Calculated properties

With PBE+D3(BJ), we obtain for CuBiPCl in No. 156 (remark: doubtful: the cell is unstable against strain in DFT) an elastic stiffness coefficient c11 of 88.03 GPa, an elastic stiffness coefficient c12 of 47.26 GPa, an elastic stiffness coefficient c13 of 37.81 GPa, an elastic stiffness coefficient c33 of 83.44 GPa and an elastic stiffness coefficient c44 of 6.53 GPa.

Calculations on CsCuMoS₄ in No. 216 with vdW-DF-cx yield a computed electronic band gap of 1.55 eV.

With PBEsol, we obtain for Sn2GeSiO8 in I-4 a formation enthalpy of -1.92 eV atom⁻¹.

Calculations on Ti₄Co₅Pt in No. 123 with PBE yield a volume of 13.1 Å³ per atom.

With r2SCAN, we obtain for rock-salt MnO in No. 225 (remark: not the ground state) a total magnetic moment per atom of 2.50 μB/atom.

With PBE, we obtain for CuAu-ordered In₀.₅Ga₀.₅Sb ([110]–[001] shear strain: +1.8%) (remark: without LO-TO splitting) an ω_max(Γ) of 197 cm-1.

With PBEsol, we obtain for ordered AlAs₀.₅Sb₀.₅ in No. 156 a computed electronic band gap of 0.22 eV.

With CHGNet 0.3.0 (machine-learned potential), we obtain for trigonal Te (remark: doubtful: it relaxed to a cell whose proportions differ from the given one's by over 8%) a volume of 38.3 Å³ per atom. Experiment gives it a volume of 34.00 Å³/atom (diffraction).

Calculations on a two-dimensional (2D) nanosheet of ordered In₀.₅Ga₀.₅Se (under an in-plane biaxial strain of +2.25%) with MACE-MPA-0 (machine-learned potential) yield a min. optical phonon freq. at Γ (imag. as negative) of 48.79 cm-1.

With r²SCAN+rVV10, we obtain for PbSi3C in C2/m an electronic DOS in a window of about ±0.2 eV centered on the Fermi energy of 0.191 states/eV per atom.

With WC, we obtain for AuPd₂Ge in No. 225 a volume of 15.6 Å³ per atom.

Calculations on Ti4InAlN2 in P-6m2 (+2.4% biaxial strain in the (11-20) plane) with PET-OMAD-S (machine-learned potential) yield an E_strain of 13.45 meV/atom and a direction-averaged in-plane stress σip (positive for tension) of 6.457 GPa.

Calculations on Mo6NiRh in Pm-3 (+1% biaxial strain in the (110) plane) with PET-OMAD-S (machine-learned potential) yield a volume of 14.7 Å³ per atom.

With MS2, we obtain for zinc-blende CdSe (remark: doubtful: it includes the strain energy of another functional's geometry) a formation enthalpy of -0.58 eV atom⁻¹. Experiment gives CdSe (α, P63mc) a formation enthalpy of -142 kJ/mol (298.15 K, third-law evaluation of vapour pressures, Knudsen torsion effusion).

Calculations on LiInO2 in R-3m (+1.5% uniaxial strain along [0001]) with GW (G0W0 from PBE) yield a computed lowest direct band-gap energy E_dir of 3.995 eV.

Calculations on Ca₂NH in No. 187 (under an applied pressure of 6 GPa) with LDA yield a conduction-band effective mass of 5.13 mₑ.

Calculations on HfSn3Se8 in I-42m with r2SCAN yield a formation enthalpy of -0.48 eV atom⁻¹.

Calculations on Pb2AlNbO6 in P4/mmm with SevenNet-l3i5 (machine-learned potential) yield a GH of 90.69 GPa, a Young's modulus (Voigt–Reuss–Hill average) of 230.0 GPa, an elastic stiffness coefficient c11 of 297.4 GPa, an elastic stiffness coefficient c12 of 99.50 GPa, an elastic stiffness coefficient c13 of 109.6 GPa and an elastic stiffness coefficient c33 of 256.7 GPa.

Calculations on MnS in No. 194 (under an applied pressure of 20 GPa) with PBEsol yield an electronic DOS in a window of about ±0.2 eV centered on the Fermi energy of 0.447 states/eV per atom, a mean Fermi velocity ⟨vF⟩ of 2.870 10⁵ m/s and a largest local spin magnetic moment μ_spin of 2.091 μ_B. As measured, MnS (α, Fm-3m) at ambient pressure has an ordered moment of 5 μB (for Mn, low temperature, neutron diffraction).

Calculations on rock-salt EuTe with PBE (remark: doubtful) yield an electronic DOS in a window of about ±0.2 eV centered on the Fermi energy of 0.611 states/eV per atom and a spin polarization near the Fermi level of 86.64 %.

Calculations on CoAg₃ in No. 166 with MACE-MPA-0 (machine-learned potential) yield a K0 of 99 GPa.

Calculations on MgGeN₂ in No. 187 with r2SCAN yield a computed electronic band gap of 0.00 eV. Measurements on MgGeN2 (Pna21) find a band gap of 4.28 eV (film, optical transmittance).

Calculations on PtSn4 in Ccce with LDA yield a first-shell Pt bond distance (max.) of 2.778 angstrom.

With PBE, we obtain for Si₄Ge₂CSn in No. 156 (ordered, space group P3m1, 8% unlike pairs) (remark: doubtful: it includes the strain energy of another functional's geometry) a relative energy vs. the P3m1 ordering with 31% heteroatomic pairs of -54.46 meV/atom.